{"formula": "KTl3Mo2O8", "sg": "P-3m1", "xc": "r2SCAN shifted to the HSE06 gap", "zero-frequency electronic refractive index": 2.02, "electronic dielectric constant": 4.09, "n(589 nm)": 2.08, "Δn (long-wavelength limit)": 0.024, "optical anisotropy Δn (589 nm)": 0.023, "Abbe number Vd": 24}
{"formula": "monoclinic C₁₃H₁₄O₂", "sg": "No. 4", "xc": "r2SCAN+rVV10 shifted to the HSE06 gap", "zero-frequency electronic refractive index": 1.79, "electronic dielectric constant": 3.21, "n(589 nm)": 1.86, "Δn (long-wavelength limit)": 0.290, "optical anisotropy Δn (589 nm)": 0.364, "Abbe number Vd": 14}
{"formula": "tetragonal Rb₂KCdBr₅", "sg": "No. 140", "xc": "r2SCAN+rVV10 shifted to the HSE06 gap", "zero-frequency electronic refractive index": 1.73, "electronic dielectric constant": 2.99, "n(589 nm)": 1.76, "Δn (long-wavelength limit)": 0.013, "optical anisotropy Δn (589 nm)": 0.015, "Abbe number Vd": 31}
{"formula": "rhombohedral RbTlI₂", "sg": "No. 166", "xc": "r2SCAN+rVV10 shifted to the HSE06 gap", "zero-frequency electronic refractive index": 1.99, "electronic dielectric constant": 3.94, "n(589 nm)": 2.07, "Δn (long-wavelength limit)": 0.018, "optical anisotropy Δn (589 nm)": 0.023, "Abbe number Vd": 16}
{"formula": "tetragonal CsCd₄As₃", "sg": "No. 123", "xc": "r2SCAN+rVV10 shifted to the HSE06 gap", "zero-frequency electronic refractive index": 3.39, "electronic dielectric constant": 11.5, "n(589 nm)": 3.87, "Δn (long-wavelength limit)": 0.012, "optical anisotropy Δn (589 nm)": 0.188, "lowest photon energy with direct absorption coefficient α_dir ≥ 1 μm⁻¹ [eV]": 0.92}
{"formula": "monoclinic Sr₃CuTa₂O₉", "sg": "No. 12", "xc": "r2SCAN shifted to the HSE06 gap", "zero-frequency electronic refractive index": 1.94, "electronic dielectric constant": 3.76, "n(589 nm)": 1.97, "Δn (long-wavelength limit)": 0.018, "optical anisotropy Δn (589 nm)": 0.019, "Abbe number Vd": 44}
{"formula": "monoclinic K₂BiScSe₄", "sg": "No. 10", "xc": "r2SCAN shifted to the HSE06 gap + spin-orbit coupling", "zero-frequency electronic refractive index": 2.74, "electronic dielectric constant": 7.51, "n(589 nm)": 3.31, "Δn (long-wavelength limit)": 0.390, "optical anisotropy Δn (589 nm)": 0.810, "lowest photon energy with direct absorption coefficient α_dir ≥ 1 μm⁻¹ [eV]": 2.10}
{"formula": "Li3LaBi2S6", "sg": "C2/m", "xc": "r2SCAN shifted to the HSE06 gap + spin-orbit coupling", "zero-frequency electronic refractive index": 2.87, "electronic dielectric constant": 8.21, "n(589 nm)": 3.33, "Δn (long-wavelength limit)": 0.154, "optical anisotropy Δn (589 nm)": 0.266, "lowest photon energy with direct absorption coefficient α_dir ≥ 1 μm⁻¹ [eV]": 2.35}
{"formula": "orthorhombic FrCeCuS₃", "sg": "No. 63", "xc": "r2SCAN+rVV10 shifted to the HSE06 gap", "zero-frequency electronic refractive index": 2.47, "electronic dielectric constant": 6.09, "n(589 nm)": 3.09, "Δn (long-wavelength limit)": 0.409, "optical anisotropy Δn (589 nm)": 1.034, "lowest photon energy with direct absorption coefficient α_dir ≥ 1 μm⁻¹ [eV]": 1.97}
{"formula": "rhombohedral Sr₃Fe₂O₈", "sg": "No. 166", "xc": "r2SCAN+U shifted to the HSE06 gap", "zero-frequency electronic refractive index": 2.30, "electronic dielectric constant": 5.27, "n(589 nm)": 1.64, "Δn (long-wavelength limit)": 0.319, "optical anisotropy Δn (589 nm)": 1.086, "lowest photon energy with direct absorption coefficient α_dir ≥ 1 μm⁻¹ [eV]": 1.81}
{"formula": "monoclinic K₃LaU₂Te₆", "sg": "No. 12", "xc": "r2SCAN+rVV10 shifted to the HSE06 gap", "zero-frequency electronic refractive index": 2.56, "electronic dielectric constant": 6.57, "n(589 nm)": 2.41, "Δn (long-wavelength limit)": 0.395, "optical anisotropy Δn (589 nm)": 0.050, "lowest photon energy with direct absorption coefficient α_dir ≥ 1 μm⁻¹ [eV]": 1.39}
{"formula": "RbAs4O6At", "sg": "P6/mmm", "xc": "r2SCAN+rVV10 shifted to the HSE06 gap", "zero-frequency electronic refractive index": 2.13, "electronic dielectric constant": 4.52, "n(589 nm)": 2.22, "Δn (long-wavelength limit)": 0.166, "optical anisotropy Δn (589 nm)": 0.204, "Abbe number Vd": 15}
{"formula": "monoclinic Li₃GeF₇", "sg": "No. 8", "xc": "r2SCAN shifted to the HSE06 gap", "zero-frequency electronic refractive index": 1.37, "electronic dielectric constant": 1.86, "n(589 nm)": 1.37, "Δn (long-wavelength limit)": 0.006, "optical anisotropy Δn (589 nm)": 0.006, "Abbe number Vd": 110}
{"formula": "tetragonal KH₄F₅", "sg": "No. 88", "xc": "r2SCAN shifted to the HSE06 gap", "zero-frequency electronic refractive index": 1.29, "electronic dielectric constant": 1.67, "n(589 nm)": 1.30, "Δn (long-wavelength limit)": 0.005, "optical anisotropy Δn (589 nm)": 0.005, "Abbe number Vd": 130}
{"formula": "In3Sb5O12", "sg": "I-43m", "xc": "r2SCAN shifted to the HSE06 gap", "zero-frequency electronic refractive index": 2.18, "electronic dielectric constant": 4.73, "n(589 nm)": 2.26, "Abbe number Vd": 18, "lowest photon energy with direct absorption coefficient α_dir ≥ 1 μm⁻¹ [eV]": 3.57, "computed onset–gap separation (E_onset − E_gap) [eV]": 0.02}
{"formula": "monoclinic ZnIn₂S₄", "sg": "No. 10", "xc": "r2SCAN+rVV10 shifted to the HSE06 gap", "zero-frequency electronic refractive index": 2.42, "electronic dielectric constant": 5.84, "n(589 nm)": 2.56, "Δn (long-wavelength limit)": 0.032, "optical anisotropy Δn (589 nm)": 0.032, "lowest photon energy with direct absorption coefficient α_dir ≥ 1 μm⁻¹ [eV]": 2.69, "lab value": "ZnIn2S4 (R3m): refractive index 2.5 (single crystal, at 480 nm, interference fringes at 10 micrometre wavelength); ZnIn2S4 (phase not stated): electronic permittivity 6 (in the basal plane, 300 K, uniaxial (non-spinel) modification, infrared)"}